Calculated properties

Q: What does hybrid DFT (HSE06) give for a (0 1 0)-oriented HgGa₂Se₂ surface in C2/m (5.6 Å thin film)?
A: The calculated band gap is 1.30 eV.

Task: estimate the hybrid DFT (HSE06) result for the (100) surface of Pt4Zn3Ga in I4/mmm (6.0 Å film).
Answer: calculated band gap 0.00 eV

Q: What does DFT (LDA) give for a sheet of InSeF in C2/m (1 layer)?
A: The calculated band gap is 1.76 eV.

Q: What does evGW0@r2SCAN give for NaLiCaMgBr6 in R3?
A: The calculated band gap is 7.11 eV.

Task: estimate the HISS+SOC result for the (110) surface of Ir2ZnAl in Fm-3m (12.7 Å film).
Answer: calculated band gap 0.00 eV

Q: What does hybrid DFT (HSE06) give for DyCuSb₂ in P4/nmm?
A: The calculated band gap is 0.00 eV.

Q: What does hybrid DFT (HSE06) give for a (112̄0)-oriented Sr₂ScBiO₆ surface in R3̄ (11.6 Å thin film)?
A: The calculated band gap is 2.89 eV.

Q: What does optB86b-vdW give for a (0001) slab of RuIr₂Co₂ (thickness: approx. 10 Å, indexing: ordered cell, substitution: Rh for outermost Ir)?
A: The calculated band gap is 0.00 eV.

Task: estimate the DFT (r2SCAN) result for a (1 1 0)-oriented AgCu₆ surface in Immm (6.3 Å thin film).
Answer: calculated band gap 0.00 eV

Task: estimate the hybrid DFT (HSE06) result for the (010) surface of La2NiRuO6 in P21/c (5.6 Å film) (remark: doubtful: the run may have ended in a false, metastable or unconverged electronic or spin state).
Answer: calculated band gap 2.20 eV

Task: estimate the TASK result for a nanosheet of SbAsTe₃ in Pnma (layer number N = 1).
Answer: calculated band gap 1.07 eV

Task: estimate the hybrid DFT (HSE06) result for SrCaCu4Al6 in P6/mmm.
Answer: calculated band gap 0.00 eV

Q: What does DFT (LDA) give for the (001) surface of KInGe2O6 in C2/c (5.4 Å film)?
A: The calculated band gap is 0.78 eV.

Task: estimate the HSE12s result for a (1 1 1)-oriented Sc₂Ir₆B surface in Fm3̄m (13.8 Å thin film).
Answer: calculated band gap 0.00 eV

Q: What does hybrid DFT (HSE06) give for Na₂Cu₂ZrS₄ in C2/m?
A: The calculated band gap is 0.92 eV.

Q: What does mBEEF give for a (0 0 1)-oriented Ba₂CuO₄ surface in I4/mmm (6.4 Å thin film)?
A: The calculated band gap is 0.00 eV.

Q: What does r2SCAN+SOC give for a (112̄0)-oriented RbErO₂ surface in R3̄m (3.4 Å thin film)?
A: The calculated band gap is 2.76 eV.

Task: estimate the AM05 result for Cu₂HgSiS₂Te₂ in Fmm2 (remark: doubtful: the gap is so narrow that the bands may be crossed or inverted).
Answer: calculated band gap 0.14 eV

Q: What does r2SCAN+D3(BJ)-ATM give for a (1 0 0)-oriented Ca₆IrAg₅ surface in Cmmm (7.6 Å thin film)?
A: The calculated band gap is 0.00 eV.

As measured, bulk CoS2 (Pa-3) has a band gap of 0 eV (a metal, no gap).
Q: What does DFT-PBEsol give for the (0 0 1) facet of cattierite (cobalt disulfide) (8.1 Å thin film)?
A: The calculated band gap is 0.00 eV.

Task: estimate the hybrid DFT (HSE06) result for Sr₄CaBi₂O₂ in P4/mmm.
Answer: calculated band gap 1.27 eV

Q: What does DFT-PBEsol give for Mo₂Ir₃Co₃ in Amm2?
A: The calculated band gap is 0.00 eV.

Task: estimate the hybrid DFT (HSE06) result for the (010) surface of lithium azide (LiN3) in C2/m (8.2 Å film).
Answer: calculated band gap 5.14 eV

Q: What does hybrid DFT (HSE06) give for a (0 0 1)-oriented Fe₂Ir surface in Cmcm (4.0 Å thin film) (remark: not the ground state)?
A: The calculated band gap is 0.00 eV.

In experiments on Ca3SiO (Pnma), the band gap is 0.87 eV (powder, diffuse reflectance).
Task: estimate the BLYP result for orthorhombic inverse perovskite Ca₃SiO in Pnma.
Answer: calculated band gap 0.16 eV

Q: What does DFT (r2SCAN) give for a (101̄0)-oriented Ni₅Si surface in P6̄2m (11.0 Å thin film)?
A: The calculated band gap is 0.00 eV.

Task: estimate the hybrid DFT (HSE06) result for a (001) slab of Hf₂Ta₃ (approx. thickness: 9 Å, orientation: {433} (parent cubic basis)).
Answer: calculated band gap 0.00 eV

Task: estimate the evGW0@r2SCAN result for the (101̄0) facet of CsMgBr₃ (cesium magnesium tribromide) in P6₃/mmc (6.5 Å thin film) (remark: doubtful).
Answer: calculated band gap 7.69 eV

Task: estimate the HISS result for Nb3MoRu2 in Cmmm.
Answer: calculated band gap 0.00 eV

Task: estimate the v2-sregTM result for Pd₆Ag₅Bi in Cmmm.
Answer: calculated band gap 0.00 eV

Task: estimate the hybrid DFT (HSE06) result for a (0 1 0)-oriented BeZnS₂ surface in Cm (3.6 Å thin film).
Answer: calculated band gap 4.77 eV

Q: What does HISS give for the (100) surface of BaPt2Ga2 in P4/nmm (6.7 Å film)?
A: The calculated band gap is 0.00 eV.